DFT results

Q: What does HSE06 give for potassium hexafluorophosphate (KPF<sub>6</sub>) (R-3, No. 148) ([0001]–[11-20] shear strain: +3.6%)?
A: The theoretical E<sub>g</sub>^dir is 9.736 eV, the m<sub>h</sub>* (harmonic average over directions) is 4.465 m₀, the strain energy E<sub>s</sub> is 0.387 meV atom⁻¹ and the shear stress component is 0.249 GPa.

Q: What does TPSS give for gold monosulfide (AuS) (C2/m, No. 12)?
A: The theoretical E<sub>g</sub>^dir is 1.246 eV.

Task: estimate the r2SCAN result for YSc2In2N5 (I4/mmm).
Answer: theoretical E<sub>g</sub>^dir 0.953 eV

Q: What does HSE06 give for Lu<sub>2</sub>YAlO<sub>6</sub> (R-3, No. 148) (lattice parameters set to La<sub>2</sub>YAlO<sub>6</sub> values)?
A: The theoretical E<sub>g</sub>^dir is 5.285 eV.

Task: estimate the HSE06 result for dilithium oxide (Li<sub>2</sub>O) (Pnma, No. 62).
Answer: theoretical E<sub>g</sub>^dir 7.483 eV and median photon energy hν for optical transitions 11.38 eV

Q: What does HISS give for ZrSnSSe<sub>3</sub> (Cm, No. 8) (under biaxial strain of -0.8% in the (100) plane) (remark: doubtful)?
A: The theoretical E<sub>g</sub>^dir is 1.048 eV.

Task: estimate the HSE06+D3(BJ) result for ordered SnS<sub>1.5</sub>Se<sub>0.5</sub> (P-1, No. 2) (under biaxial strain of -2.4% in the (001) plane).
Answer: theoretical E<sub>g</sub>^dir 1.445 eV

Experimentally, unstrained Ga2S3 (monoclinic, Cc) has a band gap of 3.05 eV (single crystal, 300 K, thermoreflectance).
Task: estimate the r2SCANh result for Ga2S3 (Cm) (+1.6% uniaxial strain along [001]).
Answer: theoretical E<sub>g</sub>^dir 2.563 eV